Calculated properties

$\mathrm{Sr_{Ta}}^{×}$ (site 1 of 2) in NaSr$_{2}$Ta$_{3}$O$_{9}$ (space group No. 164) (45 atoms/cell) was studied in PBEsol (remark: doubtful: the average over energy may be far from the value at the Fermi level itself, and can even change the other way), where its average DOS within approximately ±0.4 eV of the Fermi level equals 0.136 states/eV per atom.

The (11$\bar{2}$0) surface of SnGe$_{8}$C (space group No. 160) (5.9 Å thick layer) was studied in r²SCAN, where its surface energy γ equals 0.67 J/m^2.

Within SOGGA, $\mathrm{V_{Al}}^{×}$ (site 4 of 5) in ZnGa$_{3}$Al$_{12}$ (space group No. 123) (32-atom supercell, referenced to the pure elements) (remark: doubtful: it includes the strain energy of another functional's geometry) is found to have an E$_{f}$ of 0.49 eV.

Within HSE06, $\mathrm{Si_{Ga}}$ (next to 8 Ga and 4 Nb) in TiNbGa$_{6}$ (space group No. 123) (1 of 24 replaced) (remark: doubtful: it includes the strain energy of another functional's geometry) is found to have an energy of substitution of 0.30 eV.

$\mathrm{B_{C}}$ in CaMo$_{2}$Ge$_{2}$C (space group No. 123) (1 of 4 replaced) was studied in PBEsol, where its average DOS within approximately ±0.4 eV of the Fermi level equals 0.474 states/eV per atom.

Within MS1, Ta4CrFe3 (space group P4/mmm) is found to have an average DOS within approximately ±0.4 eV of the Fermi level of 0.714 states/eV per atom, a degree of spin polarisation around E$_{F}$ of 47.01 % and a largest local spin magnetic moment μ$_{spin}$ of 1.452 μB.

PdSn2 (space group Fm-3m) was studied in PET-MAD-S 1.6 (machine-learned potential), where its average volume per atom equals 22.9 A^3/atom. As measured, PdSn2 (I41/acd) has a volume of 21.37 Å³/atom (diffraction).

MgNiSi$_{3}$ (space group No. 12) was studied in PBEsol, where its lattice parameter a equals 3.744 Å, its length of lattice vector b equals 21.26 Å and its unit-cell edge length c equals 3.812 Å.

Rh5Zn (space group P4/mmm) was studied in r²SCAN, where its average DOS within approximately ±0.2 eV of the Fermi level equals 1.211 states/eV per atom.

NbFeB$_{4}$ (space group No. 191) was studied in v2-sregTM, where its average DOS within approximately ±0.4 eV of the Fermi level equals 0.363 states/eV per atom.

Within HISS, BaSnZnSb$_{2}$ (space group No. 9) is found to have an average DOS within approximately ±0.4 eV of the Fermi level of 0.080 states/eV per atom.

The (11$\bar{2}$0) surface of HfPdNiAl (space group No. 187) (8.3 Å thick layer) was studied in HISS, where its work function φ equals 4.40 eV.

Within r²SCAN, La2PSe (space group C2/c) is found to have a mass density of 5.714 g cm⁻³, an avg. NN distance r$_{NN}$ of 2.990 Å, a lattice parameter a of 8.621 Å, a length of lattice vector b of 17.17 Å, a unit-cell edge length c of 7.437 Å and a lattice parameter β (conventional cell) of 125.0 deg.

Within r²SCAN, Nb$_{4}$AgAu$_{3}$In$_{4}$ (space group No. 44) is found to have an average distance between Ag and its 11 nearest neighbours of 2.953 Å.

CdI2-type stannic selenide was studied in r2SCAN50, where its calculated largest energy gap near the Fermi level equals 3.372 eV and its calculated electronic gap between occupied and empty levels equals 3.372 eV. As measured, it has a band gap of 1.0 eV (CdI2 type (C6), indirect).

The (100) surface of Hf$_{3}$Al$_{2}$ (space group No. 136) (3.7 Å thick layer) was studied in r²SCAN, where its avg. NN distance r$_{NN}$ equals 2.823 Å, its z$_{max}$ − z$_{min}$ of the slab's atomic positions equals 2.527 Å and its smallest interatomic separation equals 2.763 Å.

The (110) surface of Cs$_{2}$TaBr$_{2}$I$_{4}$ (space group No. 12) (19.3 Å thick layer) was studied in r²SCAN, where its average DOS within approximately ±0.2 eV of the Fermi level equals 0.944 states/eV per atom.

Within HSE06+D3(BJ), $\mathrm{Pb_{Ga}}$ (site 2 of 4) in delta-gallium monoselenide (1 of 24 replaced) (remark: doubtful) is found to have a calculated largest energy gap near the Fermi level of 0.385 eV and a net spin magnetic moment per cell of 1 μB. Experiment gives GaSe (P63mc) a band gap of 3.0 eV (film, 2 layers, 77 K, scanning tunnelling spectroscopy).

Within optPBE-vdW, a neutral Xe interstitial in BaCa6Mg2 (space group P4/mmm) (36-atom cell) is found to have an average DOS within approximately ±0.4 eV of the Fermi level of 1.219 states/eV per atom.

The (11-20) surface of Hf4AlC2Te (space group P-6m2) (8.4 Å film) was studied in optB88-vdW, where its average DOS within approximately ±0.2 eV of the Fermi level equals 0.603 states/eV per atom.

Within rVV10, $\mathrm{V_{Ca}}^{×}$ in CaMgP (space group No. 139) (30-atom supercell, referenced to the pure elements) (remark: doubtful: it includes the strain energy of another functional's geometry) is found to have an E$_{f}$ of 2.49 eV.

Within r2SCAN+SOC, CsHIF$_{7}$ (space group No. 2) (remark: doubtful: it includes the strain energy of another functional's geometry) is found to have a formation energy per atom of -2.04 eV per atom.

The (110) surface of PtAu$_{4}$Ag$_{4}$ (space group No. 139) (12.1 Å thick layer) was studied in r²SCAN, where its avg. NN distance r$_{NN}$ equals 2.821 Å, its z$_{max}$ − z$_{min}$ of the slab's atomic positions equals 10.11 Å and its smallest interatomic separation equals 2.802 Å.

Cu2ZnSnSe4 (space group I-42m) was studied in HSE06 (remark: doubtful), where its calculated largest energy gap near the Fermi level equals 0.715 eV. Experimentally, Cu2ZnSnSe4 (tetragonal, I-4) has a band gap of 1.0 eV.